PtCo2W (I-4m2, no. 119), (100) surface plane, 7.3 Å thick film by DFT (PBEsol) → density of states within about 0.2 eV of the Fermi energy 1.198 states/eV per atom, spin polarisation in the vicinity of the Fermi level -30.88 %, largest single-site spin moment (m_max) 1.165 Bohr magnetons
Ca4Sb2N (I4/mmm, no. 139), (100) surface plane, 9.5 Å thick film by r²SCAN+SOC → density of states within about 0.2 eV of the Fermi energy 0.810 states/eV per atom
PdPt2B (Cmcm, no. 63), (100) surface plane, 5.1 Å thick film by HSE12s → density of states within about 0.2 eV of the Fermi energy 0.321 states/eV per atom
Cd3Gd (P63/mmc, no. 194), (10-10) surface plane, 11.4 Å thick film by HSEsol (remark: doubtful) → density of states within about 0.2 eV of the Fermi energy 0.551 states/eV per atom
VTaB4 (P6/mmm, no. 191), (11-20) surface plane, 9.1 Å thick film by DFT-LDA → density of states within about 0.2 eV of the Fermi energy 0.392 states/eV per atom
AlMo4Nb5 (P4/mmm, no. 123), (110) surface plane, 9.1 Å thick film by HSE06 hybrid DFT → density of states within about 0.2 eV of the Fermi energy 0.606 states/eV per atom
MnAsSe, (001) film, about 8 Å thick (on the ordered crystal's own axes), with Bi for the outermost As by DFT (PBEsol) → density of states within about 0.2 eV of the Fermi energy 0.396 states/eV per atom, spin polarisation in the vicinity of the Fermi level 8.57 %, largest single-site spin moment (m_max) 3.025 Bohr magnetons
BiSnGa (I4mm, no. 107) by PBEsol+D3(BJ) → density of states within about 0.2 eV of the Fermi energy 0.522 states/eV per atom, average Fermi velocity 10.93 10⁵ m/s
Mo2Rh2Pt5 (C2/m) by DFT-LDA → density of states within about 0.2 eV of the Fermi energy 0.882 states/eV per atom
InNi2Mg, slab model of the (10-10) surface, thickness t ≈ 11 Å (ordered-cell indices), Tl substitution at the outermost In sites by DFT (PBEsol) → density of states within about 0.2 eV of the Fermi energy 0.685 states/eV per atom
Sn2Ga3PtCa3 (P-62m, no. 189), (10-10) surface plane, 18.7 Å thick film by r2SCAN meta-GGA → density of states within about 0.2 eV of the Fermi energy 0.443 states/eV per atom
MnNbAs (P-62m, no. 189) by HSE06 hybrid DFT (remark: not the ground state) → density of states within about 0.2 eV of the Fermi energy 0.411 states/eV per atom, spin polarisation in the vicinity of the Fermi level -23.18 %, largest single-site spin moment (m_max) 3.681 Bohr magnetons
Mo2Ti (P-3m1, no. 164) by DFT-LDA → density of states within about 0.2 eV of the Fermi energy 1.049 states/eV per atom, average Fermi velocity 3.917 10⁵ m/s
Pd8Mg (I4/mmm, no. 139), (100) surface plane, 4.1 Å thick film by HSE06 hybrid DFT → density of states within about 0.2 eV of the Fermi energy 0.791 states/eV per atom
AlRuZr4C2 (P-6m2, no. 187), (11-20) surface plane, 6.5 Å thick film by r²SCAN+SOC (remark: doubtful) → density of states within about 0.2 eV of the Fermi energy 0.535 states/eV per atom
WTi3C4 (I4/mmm) by DFT (PBEsol) → density of states within about 0.2 eV of the Fermi energy 0.286 states/eV per atom
Ga3CuNd (I4mm, no. 107) by HSE06 hybrid DFT → density of states within about 0.2 eV of the Fermi energy 0.228 states/eV per atom, spin polarisation in the vicinity of the Fermi level -5.10 %, largest single-site spin moment (m_max) 3.049 Bohr magnetons [experiment: ordered moment 2.33 μB (single crystal, for Nd, 0.3 K, single-crystal neutron diffraction)]
LaRhGe2 (Cmcm), (001) surface, 4.3 Å film by HISS → density of states within about 0.2 eV of the Fermi energy 0.639 states/eV per atom
Pd3MgP, slab model of the (010) surface, thickness t ≈ 8 Å (ordered-cell indices), Zn substitution at the outermost Mg sites by DFT (PBEsol) → density of states within about 0.2 eV of the Fermi energy 0.523 states/eV per atom
GaRh3 (Pmmn, no. 59), (100) surface plane, 6.6 Å thick film by r²SCAN+SOC → density of states within about 0.2 eV of the Fermi energy 1.128 states/eV per atom
Rh7Nb3 (C2/m, no. 12), (100) surface plane, 13.7 Å thick film by HSE12s → density of states within about 0.2 eV of the Fermi energy 0.513 states/eV per atom
Cu2LaP2, slab model of the (10-11) surface, thickness t ≈ 12 Å (ordered-cell indices), Gd substitution at the outermost La sites by DFT (PBEsol) → density of states within about 0.2 eV of the Fermi energy 0.563 states/eV per atom, spin polarisation in the vicinity of the Fermi level -3.35 %, largest single-site spin moment (m_max) 6.944 Bohr magnetons
Y6As5Bi (C2/m), (010) surface, 18.6 Å film by DFT (PBEsol) → density of states within about 0.2 eV of the Fermi energy 0.190 states/eV per atom
Ni3Si4 (C2/m) by HISS → density of states within about 0.2 eV of the Fermi energy 0.240 states/eV per atom
Ga4RhSc5 (P4/mmm, no. 123) by GAM (remark: doubtful) → density of states within about 0.2 eV of the Fermi energy 0.500 states/eV per atom
AgNbSe3 (Cmcm), (100) surface, 5.2 Å film by DFT (PBEsol) → density of states within about 0.2 eV of the Fermi energy 0.487 states/eV per atom
SnScO2 (R-3m, no. 166), (11-20) surface plane, 4.8 Å thick film by HSE06 hybrid DFT → density of states within about 0.2 eV of the Fermi energy 0.105 states/eV per atom
ZnAgAu2 (P4/mmm, no. 123) by HSE12s → density of states within about 0.2 eV of the Fermi energy 0.228 states/eV per atom, average Fermi velocity 13.34 10⁵ m/s
Cu3Pt3Ti2 (R32, no. 155), (10-10) surface plane, 6.1 Å thick film by HSE12s → density of states within about 0.2 eV of the Fermi energy 0.496 states/eV per atom
NbTaGe (Pnma, no. 62), (001) surface plane, 16.9 Å thick film by rev-vdW-DF2 → density of states within about 0.2 eV of the Fermi energy 0.515 states/eV per atom
Co2Y3 (P-3m1, no. 164), (10-11) surface plane, 9.8 Å thick film by MS-B86bl → density of states within about 0.2 eV of the Fermi energy 0.740 states/eV per atom
Al5CuCo (R3m, no. 160) by vdW-DF-C09 → density of states within about 0.2 eV of the Fermi energy 0.437 states/eV per atom, spin polarisation in the vicinity of the Fermi level -10.34 %, largest single-site spin moment (m_max) 0.528 Bohr magnetons